{"compound": "RbPO3", "space_group": "Pnma", "method": "r2SCAN", "remark": "has imaginary modes; without LO-TO splitting", "ω_max(Γ) [cm⁻¹]": 1263}
{"compound": "thallium beryllium bromide (Tl2BeBr4)", "space_group": "P21/m", "method": "r2SCAN+rVV10", "remark": "without LO-TO splitting", "ω_max(Γ) [cm⁻¹]": 496}
{"compound": "zinc chromium oxide (ZnCrO4)", "space_group": "Cmcm", "method": "r2SCAN", "remark": "without LO-TO splitting", "ω_max(Γ) [cm⁻¹]": 983}
{"compound": "rubidium manganese chloride (RbMn2Cl5)", "space_group": "Cmcm", "method": "r2SCAN+U+rVV10", "remark": "without LO-TO splitting", "ω_max(Γ) [cm⁻¹]": 284}
{"compound": "Sr3CaTe4", "space_group": "Cmmm", "method": "r2SCAN+rVV10", "remark": "without LO-TO splitting", "ω_max(Γ) [cm⁻¹]": 181}
{"compound": "CsAgPSe3", "space_group": "P21/c", "experimental value": "highest zone-centre phonon = 452 cm⁻¹ (powder, far-infrared absorption in a CsI pellet)", "method": "r2SCAN+rVV10", "remark": "without LO-TO splitting", "ω_max(Γ) [cm⁻¹]": 457}
{"compound": "barium lanthanum manganese nitride (BaLa2MnN4)", "space_group": "Cmcm", "method": "r2SCAN", "remark": "has imaginary modes; without LO-TO splitting", "ω_max(Γ) [cm⁻¹]": 693}
{"compound": "KSi2N3", "space_group": "Cmc21", "method": "r2SCAN", "remark": "without LO-TO splitting", "ω_max(Γ) [cm⁻¹]": 1150}
{"compound": "nickel manganese fluoride (NiMnF6)", "space_group": "R-3", "method": "r2SCAN+U", "remark": "without LO-TO splitting", "ω_max(Γ) [cm⁻¹]": 616}
{"compound": "Sn3TeSe8", "space_group": "R-3m", "method": "r2SCAN+rVV10", "remark": "without LO-TO splitting", "ω_max(Γ) [cm⁻¹]": 248}
{"compound": "C14H10Li2O6", "space_group": "P21/c", "method": "r2SCAN+rVV10", "remark": "without LO-TO splitting", "ω_max(Γ) [cm⁻¹]": 3506}
{"compound": "Ti7Sn3O20", "space_group": "Cmmm", "method": "r2SCAN", "remark": "has imaginary modes; without LO-TO splitting", "ω_max(Γ) [cm⁻¹]": 794}